Calculated properties

DFT-r2SCAN predicts that Ba2MnNiAs2N (space group P1, no. 1) (spiral order, spins rotating in 120° steps) (remark: doubtful) has a cell volume per atom of 21.9 Å^3/atom. rVV10 gives C2H6N10S2 (space group P-1, no. 2) (at a pressure of 3 GPa) a cell volume per atom of 9.5 Å^3/atom. DFT-PBEsol gives Cd2Hg3Se2TeS2 (space group Pm) (at 1.5 GPa) a cell volume per atom of 27.6 Å^3/atom. When CdTiO3 (R-3) is measured, the volume is 11.85 Å³/atom (diffraction). MACE-MPA-0 (machine-learned potential) gives ilmenite-type CdTiO3 a cell volume per atom of 12.2 Å^3/atom. DFT-r2SCAN predicts that Sc2FeAlC (space group P4/mmm, no. 123) (at a pressure of 3 GPa) has a cell volume per atom of 14.7 Å^3/atom. PET-OMat-S (machine-learned potential) predicts that NpAlGa (space group P6_3/mmc, no. 194) has a cell volume per atom of 18.9 Å^3/atom. DFT-PBEsol gives TiV3O8 (space group Pm, no. 6) a cell volume per atom of 15.8 Å^3/atom. Experimentally, Pt3Te4 (R-3m) has a volume of 23.21 Å³/atom (diffraction). MACE-MPA-0 (machine-learned potential) predicts that mitrofanovite Pt3Te4 has a cell volume per atom of 25.1 Å^3/atom.